Computed values

LiLa3Ga10 in Pmmm; r2SCAN+rVV10; particle elongation (Gibbs–Wulff construction): 1.08; flatness of the Wulff construction: 1.048; fractional area of the dominant set of symmetry-equivalent faces on the Wulff polyhedron: 53 %; Wulff-averaged surface energy: 1.15 J m-2; energy of formation of a 5 nm nanocrystal: -0.427 eV per atom; sphericity (Wulff construction): 0.94
Be35TcO36 in P3m1; r2SCAN; net magnetic moment μ: 0.07 μB/atom
Ni3Ir2 in R-3m, spin-restricted; r2SCAN; volume per atom: 12.2 A^3/atom
Cs4MnF6 in R-3c, gap: HSE06, wavelength: 589, thickness: 500; r2SCAN+U with independent particles and HSE06's gap, where absorption reaches 1 per μm (remark: 0.87 eV above the gap); E(α = 1 μm⁻¹): 5.41 eV
MnInSi in I4/mmm; r2SCAN; lowest antisite pair formation energy: 1.05 eV
In31TcTe16S32 in P1; r2SCAN+rVV10; net magnetic moment μ: 0.00 μB/atom
Zr2CoAl3(10-11) in R-3m; r2SCAN; surface energy: 1.84 J m-2
Hf2TiO6 in P4_2/mnm; r2SCAN+rVV10; volume per atom: 11.7 A^3/atom
NbCuSi2 in P4/nmm; r2SCAN; volumetric mass density: 6.32 g/cm^3; E_hull (compound itself excluded from the hull): -34 meV/atom; cohesive energy of the solid: 5.37 eV per atom; DOS(EF): 0.15 per eV per atom
Rh3SnTe5(001) in P2/m, sites: 1; RPA, on RPBE's structures; adsorption energy of CO in the random phase approximation: -0.85 eV
Bi2OS2 in P4/nmm; r2SCAN+D4; volumetric mass density: 7.60 g/cm^3; E_hull (compound itself excluded from the hull): -7 meV/atom
B2 RhZn(110), sites: 2; RPA, on RPBE's structures; RPA adsorption energy of H: -0.62 eV; adsorption energy of CO in the random phase approximation: -1.62 eV; RPA relative adsorption energy Ead(H) − Ead(CO): 1.01 eV
Y15Ag16InSe32 in P1, (1-11) surface; r2SCAN; surface energy: 0.55 J m-2
Heusler Co2FeSn in Fm-3m, (100) surface; r2SCAN; surface energy: 1.67 J m-2
MgNiIn4 in I4/mcm; r2SCAN; heat of formation: -0.12 eV per atom
Hg4BeSe5 in I-4, interstitial Al; r2SCAN+rVV10 (remark: with one Hg atom pushed out of its site); effective volume of one added aluminum atom: 26.9 Å^3
BaAgSF in P4/nmm; r2SCAN; heat of formation: -2.27 eV per atom
Sc4AgZn3 in R-3m, (01-18) surface; r2SCAN; work function: 3.87 eV
wurtzite-stannite Li2CdGeS4; HSE06; lowest antisite pair formation energy: 0.30 eV
AcAl12(111) in I4/mmm; r2SCAN; work function: 3.74 eV
HfTi3N in C2/m, (10-1) surface; r2SCAN; surface energy: 2.09 J m-2
LaPd5 in P6/mmm; r2SCAN with the RPA's correction; average E_f of a set of vacancies after RPA correction: 1.50 eV
CuFeSe2 in P-42m, (100) surface; r2SCAN (remark: may be polar); surface energy: 0.90 J m-2
AgC6O2N2H5S in P2_1/c; r2SCAN+D4; volume per atom: 10.3 A^3/atom; vs observed: volume 10.81 Å³/atom (293 K, diffraction)